Simulation summary

crystal  symmetry  method  result  experimental value
Ra2CuO3  Cmcm  r²SCAN+U with independent particles and r²SCAN+U's gap, at long wavelengths  static birefringence Δn (IPA) 0.323; static refractive index in the independent-particle approximation 2.36  -
Cs3Ti2O2Br7  Cmcm  r²SCAN with independent particles and HSE06's gap, at long wavelengths  static birefringence Δn (IPA) 0.087; static refractive index in the independent-particle approximation 1.84  -
In₈Te₁₂S₃  C2/c  r²SCAN+rVV10 with independent particles and HSE06's gap, at long wavelengths  static birefringence Δn (IPA) 0.096; static refractive index in the independent-particle approximation 3.33  -
orthorhombic gallium sesquiselenide  -  r²SCAN with independent particles and HSE06's gap, at long wavelengths  static birefringence Δn (IPA) 0.088; static refractive index in the independent-particle approximation 2.65  Ga2Se3 (F-43m): refractive index = 2.7 (Wemple-DiDomenico fit to the index from reflectance below the gap)
GaO  P42/m  r²SCAN with independent particles and HSE06's gap, at long wavelengths  static birefringence Δn (IPA) 0.025; static refractive index in the independent-particle approximation 1.89  -
TiVO3  R32  r²SCAN+U with independent particles and r²SCAN+U's gap, at long wavelengths  static birefringence Δn (IPA) 0.431; static refractive index in the independent-particle approximation 3.52  -
Tl₄RaSe₇  Pmn2₁  an independent-particle absorption spectrum (r²SCAN+rVV10, shifted to HSE06's gap)  static birefringence Δn (IPA) 0.692; polarization-dependent absorption edge shift 0.54 eV; static refractive index in the independent-particle approximation 3.19; ε∞ (IPA) 10.15; maximum theoretical power conversion efficiency (PCE) of a solar absorber layer 50 nm thick 17.0 %; calculated optical absorption edge minus bandgap 0.19 eV  -
Li₆Zn₂In₄Ga₈Se₁₂S₅  P3m1  r²SCAN with independent particles and HSE06's gap, at long wavelengths  static birefringence Δn (IPA) 0.020; static refractive index in the independent-particle approximation 2.57  -